Calculated properties

Sn3ZnO4 [I4mm], free-standing 2D crystal, 2 ML by LDA (remark: doubtful) => VBM depth below vacuum 5.3 eV
(110) rock-salt MgO surface, thickness t = 14.9 Å by LDA => VBM depth below vacuum 4.9 eV; vs lab value: MgO (Fm-3m): ionisation energy 6.7 eV (MIES)
2H-SnS2 [P-3m1], sheet, 4 layers by PBEsol+D3(BJ) => VBM depth below vacuum 6.4 eV; vs lab value: SnS2 (P-3m1): ionisation energy 6.44 eV (single crystal, 300 K, slight surface contamination, possible band bending, XPS)
3R-MoSSe [R3m], free-standing 2D crystal, 1 ML by LDA (remark: doubtful) => VBM depth below vacuum 5.5 eV
(110) cubic GaAs surface, thickness t = 10.0 Å by HSE06 => VBM depth below vacuum 5.3 eV; vs lab value: ionisation energy 5.47 eV ((110) face)
(010) In3Al2NAs4 surface [R3m], thickness t = 8.1 Å by MS2 => VBM depth below vacuum 5.3 eV
Ga3AlAs4 [Cm], (010) surface, 4.1 Å film by PBEsol => VBM depth below vacuum 5.6 eV
FeBr3 [R-3], free-standing 2D crystal, 1 ML by PBE => VBM depth below vacuum 6.4 eV
CrSBr [Pmmn], sheet, 1 layer by LDA => VBM depth below vacuum 5.7 eV
(110) ordered InP0.5As0.5 surface [I-42d], thickness t = 8.5 Å by PBEsol => VBM depth below vacuum 5.1 eV
portlandite (CaH2O2), free-standing 2D crystal, 2 ML by vdW-DF-cx => VBM depth below vacuum 4.9 eV
GeBiSbTe4, free-standing 2D crystal by PBE (remark: doubtful) => VBM depth below vacuum 5.0 eV
Nb2SeS3Br4 [Cm], free-standing 2D crystal, 2 ML by HSE06@PBE => VBM depth below vacuum 5.8 eV
(110) NaCl-type BaTe surface, thickness t = 10.0 Å by HSE06 => VBM depth below vacuum 4.5 eV; vs lab value: BaTe (cubic, Fm-3m): ionisation energy 4.8 eV (298 K, photoelectric threshold)
PtS2 [P-3m1], free-standing 2D crystal, 1 ML by LDA => VBM depth below vacuum 6.6 eV
(100) ordered Mg0.5Zn0.5F2 surface [P-421m], thickness t = 9.5 Å by PBEsol => VBM depth below vacuum 8.6 eV
ordered In0.5Ga0.5Se [P-3m1], free-standing 2D crystal, 1 ML by PBEsol+D3(BJ) (remark: doubtful) => VBM depth below vacuum 5.8 eV
(100) alpha-WO3 surface [P4/ncc], thickness t = 5.3 Å by PBEsol => VBM depth below vacuum 8.4 eV
Zr4TeS3Se4, free-standing 2D crystal by PBE (remark: doubtful) => VBM depth below vacuum 5.6 eV
GaAlP2 [P-4m2], (100) surface, 9.7 Å film by HSE06@PBE => VBM depth below vacuum 6.0 eV
(010) o-HfO2 surface [Pca21], thickness t = 15.1 Å by LDA => VBM depth below vacuum 7.5 eV
matlockite (PbFCl), (100) surface plane, thickness t = 8.0 Å by HSE06@PBE => VBM depth below vacuum 7.3 eV
zinc-blende CdS [F-43m], (110) surface, 8.4 Å film by LDA => VBM depth below vacuum 6.1 eV; vs lab value: CdS (phase not stated): ionisation energy 6.7 eV (single crystal, (110) face, 1x1 surface)
(10-10) wurtzite MgTe surface, thickness t = 7.9 Å by HSE06@PBE => VBM depth below vacuum 6.4 eV
zinc-blende ZnSe [F-43m], (110) surface, 6.0 Å film by PBE => VBM depth below vacuum 5.7 eV; vs lab value: ionisation energy 6.82 eV ((110) face)
hexagonal GaTe [P63/mmc], free-standing 2D crystal, 4 ML by r2SCAN+D3(BJ) => VBM depth below vacuum 4.8 eV; vs lab value: GaTe (C2/m): ionisation energy 4.95 eV
(110) Cs2Ga2Br3Cl3 surface [Fmm2], thickness t = 7.5 Å by r2SCAN => VBM depth below vacuum 5.9 eV
(010) TaVO5 surface [P21/m], thickness t = 5.6 Å by PBE => VBM depth below vacuum 6.9 eV
(11-20) Mg3P2 surface [P-3m1], thickness t = 8.3 Å by vdW-DF-cx => VBM depth below vacuum 4.2 eV
ordered WTe1.5S0.5, free-standing 2D crystal by PBEsol => VBM depth below vacuum 4.8 eV
MnZnBr4 [P2/m], sheet, 1 layer by rev-vdW-DF2 => VBM depth below vacuum 6.1 eV
(110) Cd3SeS2 surface [Cmc21], thickness t = 18.8 Å by PBEsol => VBM depth below vacuum 5.9 eV